First-principles data

Compound	Space group	Case	Theory	Remark	Result	expt.
monoclinic Al6NAsSb4	#5	-	r2SCAN	-	a 5.783 Å; length of lattice vector b 17.16 Å; c lattice constant 5.794 Å	-
hexagonal CaZn2Ga3	#191	-	r2SCAN	-	a 5.582 Å; c lattice constant 4.134 Å	-
LiInP2O7	P21	Sn substituting for In, 1 in 4	r2SCAN	-	a 4.902 Å; length of lattice vector b 8.513 Å; c lattice constant 7.133 Å; average nearest-neighbor distance at the 6-coordinate dopant site 2.226 Å; per-atom volume change ΔV/V_0 1.058 %	-
trigonal Ti6Ta2Mo	#147	-	PBEsol	-	a 7.840 Å; c lattice constant 2.809 Å; density ρ 8.273 g cm⁻³; mean nearest-neighbor separation 2.660 Å; shortest interatomic distance 2.644 Å	-
rhombohedral LaCuO3	#167	-	r2SCAN	-	a 5.488 Å; c lattice constant 13.17 Å	a = 5.499, c = 13.217 Å (diffraction)
monoclinic CaH4SeO6	#15	-	r2SCAN	-	a 6.537 Å; length of lattice vector b 15.42 Å; c lattice constant 5.808 Å; cell angle beta (conventional cell) 116.5 °	-
tetragonal LaRh2GaGe	#107	-	r2SCAN	-	a 4.243 Å; c lattice constant 10.43 Å	-
tetragonal BaLaF5	#123	-	HSE06	-	a 4.072 Å; c lattice constant 6.614 Å; density ρ 5.622 g cm⁻³; mean nearest-neighbor separation 2.544 Å; mean nearest-neighbour (NN) distance of barium for a coordination number of 12 2.862 Å	-
cubic TiFe4In	#216	W dopant on a Ti site, on 1 of 4 sublattice sites	r2SCAN	doubtful	a 6.901 Å; average nearest-neighbor distance at the 16-coordinate dopant site 2.883 Å; per-atom volume change ΔV/V_0 -0.479 %	-
tetragonal LaAgIn5	#123	-	r2SCAN	-	a 4.874 Å; c lattice constant 7.616 Å	-
InAl2As3	P1	-	r2SCAN	-	a 4.113 Å; length of lattice vector b 7.127 Å; c lattice constant 10.88 Å	-
ZnN6	C2	Bi substituting for Zn, 1 in 6	r2SCAN	-	a 11.32 Å; length of lattice vector b 5.754 Å; c lattice constant 7.440 Å; average nearest-neighbor distance at the 4-coordinate dopant site 2.489 Å; per-atom volume change ΔV/V_0 4.947 %	-
hexagonal ordered Ge1.5Si1.5N4	#174	Hf dopant on a Ge site, on 1 of 6 sublattice sites	r2SCAN	-	a 7.908 Å; c lattice constant 3.023 Å; average nearest-neighbor distance at the 4-coordinate dopant site 1.990 Å; per-atom volume change ΔV/V_0 2.892 %	-
cubic InGa2	#227	Pb dopant on an In site, on 1 of 8 sublattice sites	r2SCAN	doubtful: the k-mesh, or the interpolation on it, may be too coarse	a 8.001 Å; average nearest-neighbor distance at the 16-coordinate dopant site 3.403 Å; per-atom volume change ΔV/V_0 1.284 %	-
trigonal Mg6Ir2Ag	#164	Cd dopant on a Mg site (next to 4 Ir and 10 Mg), on 1 of 24 sublattice sites	r2SCAN	-	a 4.554 Å; c lattice constant 8.509 Å; average nearest-neighbor distance at the 14-coordinate dopant site 3.028 Å; per-atom volume change ΔV/V_0 0.046 %	-
β-CuCNS	#186	-	PBEsol	-	a 3.761 Å; c lattice constant 10.86 Å	a = 3.856, c = 10.97 Å (β, 2H, single crystal, X-ray diffraction)